First-principles data

Crystal  Symmetry  Case  Functional  Remark  Result  measured
ZrMoSi4  P2, no. 3  +1.6% biaxial strain in the (010) plane  r²SCAN  -  volume 15.2 Å³/atom  -
Ge5Se2Te3  R-3m  at 2 GPa  HSE06  -  computed smallest direct gap 0.397 eV  -
AlP5N6  P-6m2, no. 187  -  PBE+D3(BJ)  -  formation energy 0.32 eV/atom  -
SrLa2Cu2O6  I4/mmm, no. 139  -1% uniaxial strain along [100]  PBEsol  -  volume 13.0 Å³/atom  -
Co3Pt2Si10  C2/m, no. 12  -  PBEsol  -  density 6.811 g/cm³; mean distance to the nearest neighbour 2.302 Å; lattice constant a 6.658 Å; lattice constant b 3.843 Å; lattice constant c 16.32 Å; β of the conventional cell 97.97 °  -
Nb3Sb  Pm-3n  -1.6% biaxial strain in the (001) plane  PBEsol  -  energy relative to the unstrained cell 11.60 meV/atom; mean in-plane stress, positive in tension -6.282 GPa  -
Cd3Be3S5Se  P3m1, no. 156  +2% uniaxial strain along [0001], other dimensions held  HSE06@PBE  -  computed band gap 2.40 eV  -
B2 LiMg  Pm-3m  -  PBE  -  density of states within about 0.2 eV of the Fermi level 0.418 states/eV per atom; mean Fermi velocity 9.189 10⁵ m/s  -
Co5Rh  Pmm2, no. 25  -  optB88-vdW  -  computed band gap 0.00 eV  -
GeBi2Te4  R-3m, no. 166  +2% biaxial strain in the (0001) plane  GFN1-xTB (tight binding)  -  volume 28.3 Å³/atom  unstrained GeBi2Te4 (R-3m): volume = 29.61 Å³/atom (diffraction)
lithium indium ditelluride (LiInTe2)  R3m, no. 160  -1% biaxial strain in the (0001) plane  PET-OMat-S+D3(BJ) (machine-learned potential)  -  energy relative to the unstrained cell 1.221 meV/atom; mean in-plane stress, positive in tension -0.635 GPa  -
Ga2AlInO6  R3, no. 146  -  PBE  -  elastic constant C33 286.9 GPa; elastic constant C44 74.12 GPa; Poisson's ratio (Hill average) 0.299; longitudinal speed of sound in a polycrystal 7.061 km/s; transverse speed of sound in a polycrystal 3.779 km/s; elastic Debye temperature 575.3 K  -
ordered Ge1.5Si1.5N4  Imm2, no. 44  -  PBE+D3(BJ)  -  electron effective mass 0.37 m_e  -
Si7C3  R3m  -1.5% biaxial strain in the (0001) plane  MEAM (force field)  -  energy relative to the unstrained cell 5.642 meV/atom; mean in-plane stress, positive in tension -4.325 GPa  -
InYN2  R3m, no. 160  -  PET-MAD-S 1.6+D3(BJ) (machine-learned potential)  -  volume 16.9 Å³/atom  -
Pb3Ti2SnO9  Cm, no. 8  -  HSE06  -  computed band gap 3.63 eV  -
sodium hexafluoroantimonate(V) (NaSbF6)  Fm-3m, no. 225  -  PBEsol  -  electron effective mass 0.91 m_e  -
rorisite (CaFCl)  P4/nmm, no. 129  +3.6% biaxial strain in the (100) plane, other dimensions held  PBE0@PBE  -  computed smallest direct gap 7.835 eV  -
Mg2AuIn  Pmm2  -1% biaxial strain in the (010) plane  WC  -  density of states within about 0.2 eV of the Fermi level 0.311 states/eV per atom; mean Fermi velocity 10.15 10⁵ m/s  -
GeSi2O6  C2  -  PBEsol  doubtful  hole mass (harmonic mean over directions) 3.362 m_e  -
c-sodium tetrathiophosphate  -  -  PBEsol  -  static dielectric constant 11.3  -
ScBiO3  Cc  -  r²SCAN  doubtful  volume 13.8 Å³/atom  ScBiO3 (C2): volume = 13.73 Å³/atom (diffraction)
InGaAl2O6  Cm, no. 8  +3% biaxial strain in the (010) plane  MACE-MPA-0 (machine-learned potential)  -  energy relative to the unstrained cell 18.88 meV/atom; mean in-plane stress, positive in tension 8.628 GPa  -
Zr4CAs4  I4/mmm, no. 139  -  PET-OMat-S (machine-learned potential)  -  lowest optical phonon at the zone centre (negative if imaginary) 23.52 cm⁻¹  -
MgSnO3  Pm-3m  -  PBE  -  electron effective mass 0.23 m_e  -
ordered Hf0.5Zr0.5S2  -  two-dimensional structure  HSE06  -  computed smallest direct gap 1.962 eV  -
VMo3Te2S6  Pm, no. 6  -  r2SCAN+D3(BJ)  -  shortest distance from S to its first shell of neighbours 2.319 Å; longest distance from S to its first shell of neighbours 2.554 Å  -
ordered ZnSe0.875Te0.125  R3m, no. 160  -  PBEsol  -  lattice constant a 4.027 Å; lattice constant c 78.87 Å; density 5.413 g/cm³; mean distance to the nearest neighbour 2.449 Å; shortest distance from Se to its first shell of neighbours 2.426 Å; longest distance from Se to its first shell of neighbours 2.457 Å  -
SnHfO4  P-421m  -  PBEsol  -  computed band gap 2.55 eV  -
sodium ferrite (NaFeO2)  C2/m, no. 12  +1% biaxial strain in the (100) plane, other dimensions held  LDA+U  -  magnetic moment 0.00 μB/atom  unstrained NaFeO2 (R-3m): saturation moment per atom = 1.25 μB (in a saturating field, pulsed-field magnetization to 25 T)
FeZn  Pm-3m, no. 221  -  PET-OMat-S (machine-learned potential)  -  formation energy 0.11 eV/atom  -
CoRh  P-6m2, no. 187  -  SevenNet-0 (machine-learned potential)  -  volume 12.6 Å³/atom  -